First-principles data

Crystal & Symmetry & System & observed & Theory & Remark & Result \\
\hline
Mg2In2Se3Te2 & P-3m1 & - & - & HSE06+D3(BJ) & doubtful: it includes the strain energy of another functional's geometry & formation energy per atom -0.86 eV per atom \\
GaSnAgF6 & P312 & at 10 gigapascals & - & PET-OMat-S (machine-learned potential) & - & average volume per atom 13.7 Å³ per atom \\
NaNO2 & C2 & - & NaNO2 (Imm2): volume 13.83 Å³/atom (diffraction) & GAM & - & average volume per atom 14.0 Å³ per atom \\
LuCsSSe & R3m & - & - & PET-OMAD-S (machine-learned potential) & - & c44 23.31 GPa; ν (Hill average) 0.281; longitudinal wave speed cL in a polycrystal 3.355 km/s; polycrystalline transverse sound velocity 1.852 km/s; Debye temperature ΘD from the average sound velocity 201.3 K \\